Calculated properties

| formula | space group | case | experimental value | functional | result |
|---|---|---|---|---|---|
| MgZnO2 | Cm | +1.5% biaxial strain in the (001) plane | - | DFT (PBEsol) | energy relative to the unstrained cell 2.811 meV/atom; mean in-plane stress, positive in tension 2.609 GPa |
| SrLaGaO4 | I4mm | -1.5% biaxial strain in the (100) plane | - | PET-MAD-S 1.6 (machine-learned potential) | volume 13 Å³ per atom |
| InGaSe2 | I4/mcm | +0.8% uniaxial strain along [100] | - | PET-OMAD-S (machine-learned potential) | volume 25 Å³ per atom |
| cubic perovskite lead titanium oxide | - | - | PbTiO3 (P4mm): volume = 12.68 Å³/atom (298 K, diffraction) | DFT (PBE) | volume 12 Å³ per atom |